First-principles data

crystal, space group, method, result, experiment
vulcanite CuTe, Pmmn, DFT-r2SCAN, cell volume per atom 24.1 A^3/atom, volume = 21.37 Å³/atom (diffraction)
NbI3Br2, "P-1, No. 2", r2SCAN+D4, enthalpy of formation -0.73 eV atom⁻¹, -
LiVO2F2, I41md, r2SCAN+rVV10, enthalpy of formation -2.85 eV atom⁻¹, -
Gd2Mg3Tl3 intermetallic, "Cmmm, No. 65", DFT-r2SCAN, theoretical density 8.25 g cm⁻³; E_hull (compound itself excluded from the hull) 32 meV atom⁻¹; energy of cohesion 2.72 eV atom⁻¹; N(E_F) 0.59 per eV per atom, -